Simulation summary

Crystal & Space group & Case & Functional & Average volume per atom [Å^3/atom] & experiment \\
\hline
TlZrSc$_{2}$P$_{2}$S$_{2}$ & R$\bar{3}$m & - & r2SCAN & 21 & - \\
HfMo6S14I4Br2Cl6 & C2 & - & r²SCAN+D4 & 27 & - \\
titanium oxide TiO$_{2}$ & Fd$\bar{3}$m & - & HSE06 & 24 & TiO2 (P42/mnm): volume 10.40 Å³/atom (diffraction) \\
ordered MgTe$_{0.2}$Se$_{0.4}$S$_{0.4}$ & I$\bar{4}$m2 & - & r²SCAN+rVV10 & 26 & - \\
Zn$_{30}$OTe$_{23}$S$_{6}$ & P1 & - & HSEsol & 25 & - \\
strontium calcium oxide Sr$_{7}$Ca$_{2}$O$_{9}$ & P2/m & - & r2SCAN & 17 & - \\
copper thorium titanium oxide Cu$_{2}$ThTi$_{2}$O$_{7}$ & Pnnm & - & HSE06 & 12 & - \\
ordered Sn$_{0.25}$Ge$_{0.25}$Si$_{0.5}$ & I$\bar{4}$2d & - & r²SCAN+rVV10 & 24 & - \\
Sn$_{2}$Mg$_{3}$KSb$_{3}$O$_{15}$ & P$\bar{3}$ & - & r²SCAN+rVV10 & 12 & - \\
KTl7U2O10 & P1 & - & r2SCAN & 20 & - \\
Mn$_{8}$Ir$_{9}$Au$_{5}$Al$_{4}$ intermetallic & Cmmm & - & r2SCAN & 15 & - \\
HfOSe & P2$_{1}$3 & - & r²SCAN+rVV10 & 16 & - \\
Zr$_{7}$Hf$_{15}$BiGe$_{7}$O$_{60}$ & Cm & - & r2SCAN & 11 & - \\
layered TiLiO$_{2}$ & R$\bar{3}$m & - & r2SCAN & 9 & - \\
palladium mercury selenide Pd$_{3}$Hg$_{2}$Se & Cmcm & - & r2SCAN & 19 & - \\
Zr$_{3}$TeSe & I4mm & - & r²SCAN+rVV10 & 23 & - \\
BiLiNaSbSe$_{4}$ & P2/m & - & r²SCAN+rVV10 & 25 & - \\
indium iridium oxide In$_{2}$IrO$_{6}$ & P4$_{2}$/mnm & - & r²SCAN+rVV10 & 12 & - \\
NaLa$_{2}$Lu$_{3}$ intermetallic & P$\bar{3}$m1 & - & PBEsol & 31 & - \\
zinc titanium oxide ZnTiO$_{3}$ & Imma & - & PBE0 & 11 & - \\
Os$_{5}$W$_{2}$SiB$_{2}$ & P4/mbm & - & r2SCAN & 12 & - \\
RuPt intermetallic & P4/nmm & - & r2SCAN & 14 & - \\
NiCuSn$_{2}$ intermetallic & P$\bar{3}$m1 & - & r2SCAN & 18 & - \\
CuAg$_{2}$PO$_{4}$ & P1 & non-spin-polarized & r2SCAN & 13 & - \\
SrZn2N2 & Pnma & - & HSE06 & 13 & - \\
thorium telluride ThTe$_{2}$ & P$\bar{3}$m1 & - & r2SCAN & 42 & - \\
hexagonal PbPt & - & - & r2SCAN & 22 & volume 21.49 Å³/atom (diffraction) \\
Sc3HfHgB7 & P-3m1 & - & r2SCAN & 11 & - \\
LiCd2Zn2AlS6 & P1 & - & r²SCAN+rVV10 & 21 & - \\
ZnTi$_{2}$O$_{10}$As$_{2}$ & P2$_{1}$/c & - & r²SCAN+rVV10 & 12 & - \\
potassium gallium telluride KGaTe$_{2}$ & I$\bar{4}$2d & - & r²SCAN+rVV10 & 35 & - \\
Gd2TiO5 & P21/c & - & HSE06 & 14 & - \\